DFT results

1. RbIO₃ (space group R3m): HSE06 hybrid DFT volume 19.1 Å³ per atom [expt.: RbIO3 (Pm-3m): volume = 18.47 Å³/atom (diffraction)]
2. Ta₅TiC₃ (space group P3m1): r2SCAN meta-GGA volume 13.7 Å³ per atom